Calculated properties

## tetragonal NbSbP₂O₁₀ [P4mm, No. 99]
PBEsol results
lowest optical phonon at the zone centre (negative if imaginary): -80.64 cm⁻¹
mean electronic relative permittivity: 4.083
long-wavelength refractive index (mean over directions): 2.021
birefringence (extraordinary less ordinary index): 0.004

## monoclinic Mg₂Ge₂As₃P [C2, No. 5]
PBEsol results
remark: doubtful
static dielectric constant: 13.8

## tetragonal Al₄NP₂As [P-4m2, No. 115]
PBEsol results
remark: without LO-TO splitting
highest zone-center phonon: 503 cm⁻¹

## rhombohedral Nb₃WS₈ [R3m, No. 160]
r²SCAN+D3(BJ) results
volume: 19.0 Å³ per atom

## orthorhombic Ni₆FeSb [Cmmm, No. 65]
HSE06 results
density of states within about 0.2 eV of the Fermi level: 0.224 states/eV per atom
spin polarisation near the Fermi level: -11.03 %
largest spin moment on one atom: 3.560 μB

## monoclinic Y₂Ag₂SeS₃ [Cm, No. 8]
PBEsol results
static dielectric constant: 14.0

## B11 TiAu, +2.4% uniaxial strain along [001]
r²SCAN results
volume: 16.9 Å³ per atom
experiment: unstrained TiAu (Pm-3m): volume = 17.23 Å³/atom (diffraction)

## tetragonal Li₂MgZnSb₂ [P-4m2, No. 115]
BLYP results
lowest optical phonon at the zone centre (negative if imaginary): 59.93 cm⁻¹

## KN3 [P4/mmm]
MS1 results
volume: 17.9 Å³ per atom
experiment: KN3 (I4/mcm): volume = 16.62 Å³/atom (diffraction)

## tetragonal ZrTi₂W [P4/mmm, No. 123]
r²SCAN results
density of states within about 0.2 eV of the Fermi level: 1.487 states/eV per atom
mean Fermi velocity: 2.977 10⁵ m/s
Drude plasma energy (mean over directions): 4.975 eV
Drude plasma energy (in the basal plane): 5.416 eV
Drude plasma energy (along c): 3.947 eV
resistivity times mean free path, ρλ (mean over directions): 6.830 10⁻¹⁶ Ω m²

## trigonal InGaTe [P3m1, No. 156], -2% uniaxial strain along [0001]
r²SCAN results
volume: 27.5 Å³ per atom

## rhombohedral InGa₂AlSb₄ [R3m, No. 160]
SevenNet-0 (machine-learned potential) results
volume: 31.7 Å³ per atom

## monoclinic MoWPt₁₀ [C2/m, No. 12]
r²SCAN results
formation energy: -0.21 eV per atom

## trigonal Y₃ScC₂S₂ [P3m1, No. 156]
LDA results
density of states within about 0.2 eV of the Fermi level: 0.056 states/eV per atom

## black orthorhombic CsPbI₃, +0.5% biaxial strain in the (001) plane
PBEsol results
computed band gap: 2.37 eV

## trigonal MgCu₃In₂ [P-3m1, No. 164]
r²SCAN results
density: 7.658 g/cm³
mean distance to the nearest neighbour: 2.699 Å
lattice constant a: 4.476 Å
lattice constant c: 5.557 Å
mean distance from the Cu site to its 8 nearest neighbours: 2.759 Å